{"compound": "In3AlGa2P3As3", "space_group": "P31c", "method": "PBE", "modulus of rigidity (Hill average) [GPa]": 31.45, "E_VRH [GPa]": 79.55, "frequency of the highest optical mode at Γ in the computed cell [1/cm]": 352.6, "configurational energy relative to the ordered P31m structure containing 67% unlike pairs [meV per atom]": -0.069}
{"compound": "B2 RuAl", "space_group": "Pm-3m", "system": "-3% biaxial strain in the (001) plane", "method": "CHGNet 0.3.0 (machine-learned potential)", "remark": "without LO-TO splitting", "highest phonon wavenumber at q = 0 (without LO–TO splitting) [1/cm]": 179}
{"compound": "Au3Cu", "space_group": "Pm-3m", "system": "-1% uniaxial strain along [001]", "method": "r2SCAN+D4", "volume per atom [A^3/atom]": 16.0, "measured": "unstrained Au3Cu (Pm-3m): volume = 17.07 Å³/atom (diffraction)"}
{"compound": "HfNb2O6", "space_group": "I4/mmm", "method": "LDA", "volume per atom [A^3/atom]": 10.1}
{"compound": "orthorhombic Si2GeO6", "space_group": "C222, orthorhombic", "system": "biaxially strained by -3% in the (100) plane", "method": "PBE", "strain energy per atom [meV per atom]": 13.17, "mean in-plane normal stress in the tension-positive convention [GPa]": -4.725}
{"compound": "trigonal MgZnSSe", "space_group": "P3m1, trigonal", "system": "(0001) biaxial strain, ε∥ = +2.4%, ε⊥ = 0", "method": "PBEsol", "orientationally averaged effective hole mass (harmonic average) [m₀]": 0.341, "strain energy per atom [meV per atom]": 10.47, "mean in-plane normal stress in the tension-positive convention [GPa]": 3.083}
{"compound": "orthorhombic Ta2O5 (ditantalum pentoxide)", "space_group": "Pmm2, orthorhombic", "method": "HSE06", "theoretical energy gap [eV]": 3.47, "measured": "Ta2O5 (phase not stated): band gap = 4.0 eV"}
{"compound": "trigonal PdTeSe", "space_group": "P3m1, trigonal", "method": "rev-vdW-DF2", "density of electronic states g(E) within roughly 0.2 eV on either side of the Fermi level [states/eV per atom]": 0.458, "mean Fermi speed [10⁵ m/s]": 5.796}
{"compound": "trigonal TaMoS3Se", "space_group": "P3m1, trigonal", "method": "LDA", "formation enthalpy [eV/atom]": -1.02}
{"compound": "InSbSeTe2", "system": "ultrathin sheet, with the lattice vectors of BiSbSeTe2", "method": "PBEsol", "remark": "doubtful", "ionization potential [eV]": 5.45}
{"compound": "monoclinic Nb3ZrCN3", "space_group": "Pm, monoclinic", "system": "biaxially strained by +1.2% in the (001) plane", "method": "PBEsol", "a [angstrom]": 5.320, "b-axis lattice constant [angstrom]": 3.066, "lattice parameter c [angstrom]": 5.424, "density [g/cm^3]": 7.956, "mean distance to the closest neighbouring atom [angstrom]": 2.205, "d_min(Zr–first shell) [angstrom]": 2.257}
{"compound": "hexagonal ordered Cd0.5Zn0.5S", "space_group": "P6_3mc, hexagonal", "system": "biaxially strained by -2% in the (10-10) plane", "method": "LDA", "me* [m₀]": 0.15}